Formula & Symmetry & Case & experiment & Functional & Remark & Result \\
\hline
B2 RuAl & Pm-3m & - & - & GGA-PBE & - & average DOS within approximately ±0.2 eV of the Fermi level 0.800 states/eV per atom; mean magnitude of the group velocity on the Fermi surface 5.506 10⁵ m/s; Drude plasma energy ħω_p averaged over directions 7.665 eV; orientation-averaged ρλ product 5.653 10⁻¹⁶ Ω m² \\
Si2N2O & Cmc21 & +3% uniaxial strain along [010], other dimensions held & - & GGA-PBEsol & - & average nearest-neighbour interatomic distance 1.675 Å; shortest Si–neighbor distance in the first coordination shell 1.637 Å; longest Si–neighbour distance in the first coordination sphere 1.751 Å \\
tetragonal HgZn$_2$S$_3$ & I$\bar{4}$m2 & - & - & PET-OMat-S (machine-learned potential) & - & E$_f$ -0.6 eV per atom \\
tetragonal InGa$_2$AlAs$_4$ & P$\bar{4}$m2 & - & - & SCAN & - & mean atomic volume 24 Å³ per atom \\
cubic ZnSe (zinc selenide) & Fm$\bar{3}$m & - & - & r2SCAN+D3(BJ) & doubtful & average DOS within approximately ±0.2 eV of the Fermi level 0.180 states/eV per atom \\
cubic boron antimonide & - & - & - & HSE06@PBE & - & computed lowest direct bandgap 3.566 eV \\
tetragonal Zr$_2$Ni & I4/mcm & - & - & GGA-PBEsol & - & intrinsic resistivity at 300 K 66 μΩ·cm \\
trigonal GaBPSb & P3m1 & - & - & PET-OMAD-S (machine-learned potential) & - & mean atomic volume 19 Å³ per atom \\
Rb & Im-3m & - & volume = 88.70 Å³/atom (90 K, diffraction) & GGA-PBEsol & - & mean atomic volume 86 Å³ per atom \\
AlBP2 & P-4m2 & - & - & LDA (VWN) & - & computed lowest direct bandgap 0.597 eV \\
tetragonal ordered Ti$_{0.25}$Zr$_{0.75}$N & P4/mmm & at the lattice parameters of HfZr$_3$N$_4$ & - & r²SCAN & - & average DOS within approximately ±0.2 eV of the Fermi level 0.384 states/eV per atom \\
rutile tin dioxide & P4$_2$/mnm & +3% isotropic strain within the (001) plane & unstrained SnO2 (P42/mnm): volume = 11.92 Å³/atom (diffraction) & GGA-PBEsol & - & mean atomic volume 13 Å³ per atom \\
purple plague (AuAl$_2$) & - & - & - & PET-OMAD-S (machine-learned potential) & without LO-TO splitting & highest-frequency Γ mode without LO–TO splitting 260 cm⁻¹ \\
rhombohedral Ba$_2$N (dibarium nitride) & R$\bar{3}$m & +2% isotropic strain within the (0001) plane & - & GGA-PBEsol & - & minimum optical phonon frequency ω$_{min}$ at the Γ point (imaginary modes negative) 58.73 cm⁻¹ \\
tetragonal NbCo$_2$Al & P4/mmm & - & - & GGA-PBEsol & - & average DOS within approximately ±0.2 eV of the Fermi level 0.717 states/eV per atom; mean magnitude of the group velocity on the Fermi surface 3.923 10⁵ m/s; Voigt–Reuss–Hill shear modulus 100.2 GPa; E$_{VRH}$ 259.5 GPa; single-crystal elastic constant C11 341.6 GPa; single-crystal elastic constant C12 129.1 GPa \\
arsenopyrite-type RuAsS & - & - & - & GGA-PBEsol & - & θ$_D$ from elastic constants 516.2 K \\
B1 cesium fluoride & - & - & shear modulus = 9.61 GPa (NaCl structure, polycrystal, 298 K, Voigt-Reuss-Hill average of single-crystal constants, from single-crystal elastic constants), Young's modulus = 25.41 GPa (NaCl structure, polycrystal, 298 K, Voigt-Reuss-Hill average of single-crystal constants, from single-crystal elastic constants), C11 = 44.06 GPa (NaCl structure), C12 = 12.45 GPa (300 K), C44 = 7.58 GPa (rocksalt), Poisson's ratio = 0.323 (NaCl structure, polycrystal, 298 K, Voigt-Reuss-Hill average of single-crystal constants, from single-crystal elastic constants) & GGA-PBEsol & - & Voigt–Reuss–Hill shear modulus 10.97 GPa; E$_{VRH}$ 28.86 GPa; single-crystal elastic constant C11 50.40 GPa; single-crystal elastic constant C12 13.87 GPa; single-crystal elastic constant C44 7.70 GPa; Voigt-Reuss-Hill Poisson ratio ν$_{VRH}$ 0.315 \\
Li4H3Cl & Pm-3m & - & - & GGA-PBE & - & θ$_D$ from elastic constants 708.0 K \\
tetragonal ordered Mg$_{0.75}$Zn$_{0.25}$O & P4/mmm & -2.4% isotropic strain within the (001) plane & - & HSE & - & computed lowest direct bandgap 5.476 eV \\
cubic NiSi$_2$ (nickel disilicide) & Fm$\bar{3}$m & P = 2 GPa & - & PET-OMAD-S (machine-learned potential) & - & minimum optical phonon frequency ω$_{min}$ at the Γ point (imaginary modes negative) 322.0 cm⁻¹ \\
WTiC2 & P-4m2 & - & - & r²SCAN & - & bulk resistivity × MFP, basal plane 10.00 10⁻¹⁶ Ω m²; ρλ product along [001] 17.33 10⁻¹⁶ Ω m² \\
trigonal BaAlGeH & P3m1 & - & - & B3LYP & - & computed bandgap energy 1.7 eV \\
hexagonal SiC (silicon carbide) & P$\bar{6}$m2 & -0.5% isotropic strain within the (0001) plane & unstrained SiC (α, P63mc): density = 3220 kg/m³ (298 K) & rev-vdW-DF2 & - & lattice parameter a 3.086 Å; c 6.628 Å; mass density 2.435 g/cm3; average nearest-neighbour interatomic distance 1.782 Å; shortest Si–neighbor distance in the first coordination shell 1.782 Å; longest Si–neighbour distance in the first coordination sphere 1.782 Å \\
trigonal ordered Ga$_{0.5}$Al$_{0.5}$N & P3m1 & - & - & GW (G₀W₀@PBE) & - & computed lowest direct bandgap 4.306 eV \\